Calculated properties

When InAl2BSb4 (space group No. 160) is calculated with DFT-PBEsol (remark: doubtful), the density of states within about 0.2 eV of the Fermi level is 0.069 states/eV per atom. When W2MoSi6 (space group No. 21) is calculated with DFT-PBE, the lowest optical phonon at the zone centre (negative if imaginary) is 152.8 cm⁻¹. As measured, LiGaS2 (orthorhombic Pna21) has a band gap of 4.15 eV (single crystal, optical absorption). When LiGaS2 (space group No. 160) is calculated with mBJ, the calculated band gap is 2.49 eV. When In3GaSe4 (space group No. 156) is calculated with HSE06@PBE, the calculated band gap is 0.95 eV. We ran DFT-PBE on HfZrSe4 (space group No. 119) and found that its volume is 27.1 Å³/atom. When WMoSe2Te2 (space group No. 187) (+2.4% (0001) biaxial strain, out-of-plane dimension fixed) is calculated with PBEsol0 (remark: doubtful: it includes the strain energy of another functional's geometry), the energy relative to the unstrained cell is 23.16 meV/atom. In the lab, unstrained HgS (P3121) shows a band gap of 2.1 eV (red form). When alpha-HgS ((10-10) in-plane biaxial strain of -1.5%) is calculated with HSE06@PBE, the calculated smallest direct gap is 1.921 eV. We ran DFT-PBE on MgZnO2 (space group No. 156) (uniaxially strained by -3% along [0001], zero transverse strain) (remark: without LO-TO splitting) and found that its highest zone-center phonon is 538 cm-1.